Simulation summary

* double perovskite Ba2FeMoO6 (Fm-3m), -1.6% biaxial strain in the (110) plane: r2SCAN meta-GGA density of states within about 0.2 eV of the Fermi level 0.175 states/eV per atom, spin polarisation near the Fermi level -100 %, largest spin moment on one atom 3.887 μB, energy relative to the unstrained cell 7.185 meV/atom, mean in-plane stress, positive in tension -5.316 GPa [experimental value: Ba2FeMoO6 (Fm-3m): ordered moment = 4.1 μB (for Fe, give or take 0.1, at 10 K, by neutron diffraction, on a powder)]
* Ag1 In5 (Cmmm, No. 65): DFT (PBEsol) density of states within about 0.2 eV of the Fermi level 0.421 states/eV per atom
* Ag1 Al3 Ba1 (I4mm, No. 107): PBEsol+SOC density of states within about 0.2 eV of the Fermi level 0.464 states/eV per atom
* Co2 In2 La1 Y3 (Cm, No. 8): WC density of states within about 0.2 eV of the Fermi level 0.738 states/eV per atom
* Ag6 Cd1 Ga1 (P4/mmm, No. 123): DFT-LDA density of states within about 0.2 eV of the Fermi level 0.300 states/eV per atom
* nickel monosilicide (Pmmn, No. 59): r2SCAN meta-GGA density of states within about 0.2 eV of the Fermi level 0.258 states/eV per atom, mean Fermi velocity 6.173 10⁵ m/s
* Yb2PdPtSb2 (P-4m2): HSEsol density of states within about 0.2 eV of the Fermi level 0.576 states/eV per atom
* H7 K1 Mn2 (Cmmm, No. 65): TM density of states within about 0.2 eV of the Fermi level 0.242 states/eV per atom, spin polarisation near the Fermi level -45.66 %, largest spin moment on one atom 3.284 μB
* C2 Hf5 P2 Zr1 (Amm2, No. 38), biaxially strained by +1.5% in the (100) plane: HSE06 hybrid DFT density of states within about 0.2 eV of the Fermi level 0.306 states/eV per atom, energy relative to the unstrained cell 7.425 meV/atom, mean in-plane stress, positive in tension 4.822 GPa
* Co4 Mo1 Nb1 (F-43m, No. 216): vdW-DF2 density of states within about 0.2 eV of the Fermi level 2.056 states/eV per atom
* Cu3 In1 S6 (Cmmm, No. 65): MS-B86bl density of states within about 0.2 eV of the Fermi level 0.674 states/eV per atom
* Ag2 Mg1 Pd4 Zn1 (P4/mmm, No. 123): optB86b-vdW density of states within about 0.2 eV of the Fermi level 0.271 states/eV per atom
* C3 Y2 Zr1 (P-3m1, No. 164): mBEEF density of states within about 0.2 eV of the Fermi level 0.594 states/eV per atom
* Ir6 Ta1 W1 (P-6m2, No. 187): OFR2 density of states within about 0.2 eV of the Fermi level 0.469 states/eV per atom
* Mn4N3 (I4/mmm): DFT (PBEsol) density of states within about 0.2 eV of the Fermi level 0.787 states/eV per atom, spin polarisation near the Fermi level 9.74 %, largest spin moment on one atom 2.348 μB
* Ag1 Ga4 Ni1 (P4/mmm, No. 123): r2SCAN meta-GGA density of states within about 0.2 eV of the Fermi level 0.340 states/eV per atom
* Cr1 Pt2 Sn1 (Fm-3m, No. 225): DFT (PBEsol) (remark: not the ground state) density of states within about 0.2 eV of the Fermi level 0.629 states/eV per atom, mean Fermi velocity 5.023 10⁵ m/s, spin polarisation near the Fermi level 28.50 %, elastic constant C11 170.1 GPa, elastic constant C12 191.0 GPa, elastic constant C44 84.29 GPa
* Cu2 Hg1 Se1 Te3 Ti1 (Cm, No. 8): rev-vdW-DF2 density of states within about 0.2 eV of the Fermi level 0.120 states/eV per atom
* Al4 Cu1 Ta5 (P4/mmm, No. 123): DFT (PBEsol) density of states within about 0.2 eV of the Fermi level 0.502 states/eV per atom
* Hf1 Rh1 (Pm-3m, No. 221): DFT-LDA density of states within about 0.2 eV of the Fermi level 0.874 states/eV per atom, mean Fermi velocity 5.823 10⁵ m/s
* In2 O1 Sr6 (Fm-3m, No. 225), -0.5% [111] uniaxial strain: HSE12s density of states within about 0.2 eV of the Fermi level 1.044 states/eV per atom, energy relative to the unstrained cell 0.140 meV/atom, uniaxial stress, positive in tension -0.269 GPa
* Ga2 Lu2 Pd1 Pt3 (P3m1, No. 156): DFT (PBEsol) density of states within about 0.2 eV of the Fermi level 0.526 states/eV per atom
* Co7 Zr1 (Fm-3m, No. 225), in the ZrIr7 lattice: DFT (PBEsol) density of states within about 0.2 eV of the Fermi level 1.363 states/eV per atom, spin polarisation near the Fermi level -83.55 %, shear modulus (Hill average) 37.73 GPa, Young's modulus (Hill average) 91.84 GPa, elastic constant C11 86.92 GPa, elastic constant C12 37.66 GPa
* Cu4 Ni3 Ru1 (Cmm2, No. 35): r2SCAN meta-GGA density of states within about 0.2 eV of the Fermi level 0.923 states/eV per atom, spin polarisation near the Fermi level -49.05 %, largest spin moment on one atom 1.048 μB